DFT results

willemite-II N$_4$Si$_3$, -1.5% biaxial strain in the (001) plane, other dimensions held by PBE0 => theoretical E$_g$ 6.30 eV [measured: unstrained N4Si3 (Fd-3m): band gap = 4.85 eV (powder, soft X-ray emission and absorption)]
MgZnO2 in P3m1, +2.4% uniaxial strain along [0001] by GGA-PBE => theoretical E$_g$ 1.66 eV [measured: Mg0.5Zn0.5O (alloy): band gap = 4.5 eV (film)]
cubic CsPbBr3 in Pm-3m, -1% uniaxial strain along [110] by GGA-PBEsol => theoretical E$_g$ 1.41 eV
Cd$_3$Se$_2$Te in P3m1, +2% biaxial strain in the (0001) plane by GGA-PBEsol => theoretical E$_g$ 0.15 eV